First-principles data

We ran DFT (PBE) on NiIr5Ti4 (space group P4/mmm) and found that its calculated density is 13.70 g/cm^3, its mean nearest-neighbour distance is 2.643 Å, its unit-cell edge length a is 3.186 Å, its cell length c is 14.47 Å and its avg. 1NN shell distance (Ir site) is 2.831 Å.

Experimentally, SiO2 (amorphous) has an electron mass of 0.5 m_e (film, tunnelling effective mass, thermally grown thin oxide, Fowler-Nordheim tunnelling). When SiO2 (space group Cc) (2 GPa) is calculated with DFT (PBEsol), the conduction-band effective mass is 0.53 m0.

We ran DFT (PBE) on WTaN2 (space group P3m1) and found that its mean atomic volume is 12.6 Å^3/atom.

When CrWO3F2 (space group P2_1/m) is calculated with PBE+U, the ΔHf is -2.46 eV per atom.

When NiZrGe2 (space group Immm) is calculated with PET-OMat-S (machine-learned potential), the ΔHf is -0.30 eV per atom.

We ran MACE-MPA-0 (machine-learned potential) on InAlPAs (space group Pmm2) and found that its mean atomic volume is 24.8 Å^3/atom.

We ran WC on SnCdCu2O4 (space group P-3m1) (+3.6% (0001) biaxial strain) and found that its net spin moment is 0.00 μ_B/atom.

We ran DFT-LDA on SnPb (space group R-3m) (-1.5% (10-10) biaxial strain) (remark: without LO-TO splitting) and found that its highest-frequency Γ mode without LO–TO splitting is 100 cm-1.

When AuNa3O2 (space group R-3c) is calculated with PBE+D4, the computed E_gap is 2.15 eV.

We ran DFT (PBE) on W4HfC5 (space group P-6m2) and found that its electronic DOS in a window of about ±0.2 eV centered on the Fermi energy is 0.358 states/eV per atom.

As measured, unstrained Si3N4 (P31c) has an optical gap of 5.6 eV (powder, diffuse reflectance edge). We ran WC on alpha-Si3N4 (+3% (11-20) biaxial strain) and found that its computed E_gap is 4.50 eV.

We ran SevenNet-0 (machine-learned potential) on MnBaSb2 (space group I4/mmm) (under uniaxial strain of -1.5% in the [110] direction) and found that its ΔE vs. the undeformed cell is 1.063 meV atom⁻¹ and its stress along the uniaxial loading direction (positive for tension) is -0.733 GPa.